DFT results

HfNbFe4 (F-43m) by SevenNet-0 (machine-learned potential) → formation energy per atom -0.30 eV atom⁻¹
Ga6AlP3As4 (R3m, rhombohedral) by AM05 → hole eff. mass (directional harmonic avg.) 0.176 m₀
ScAlO3 (C2/m), -1.6% biaxial strain in the (001) plane by DFT (PBE) → calculated minimum direct band gap 4.458 eV
Hf3Ni2Si3 (Cmcm, orthorhombic) by DFT (PBE) → unit-cell parameter a 3.846 Å, unit cell dimension b 9.860 Å, unit-cell edge length c 12.92 Å, ρ_calc 9.991 g/cm3, mean nearest-neighbor separation 2.458 Å [measured: a = 3.831, b = 9.862, c = 13.003 Å (diffraction, on the paper's own axes), density = 9.97 g/cm³ (orthorhombic, X-ray density, X-ray diffraction)]
PbZnS2 (P-6m2) by optB86b-vdW → calculated minimum direct band gap 0.407 eV
NaSr2SiI (P4mm, tetragonal) by hybrid DFT (HSE06) → calculated band gap 0.28 eV
ZrCl4 (P2/c, monoclinic), +1.5% shear, axes [010] and [001] by HSE06@PBE → calculated band gap 5.17 eV
ZnWO4 (P2/c, monoclinic), +1.5% shear, axes [100] and [010] by DFT (PBEsol) → ΔE vs. the undeformed cell 0.250 meV/atom, τ 0.483 GPa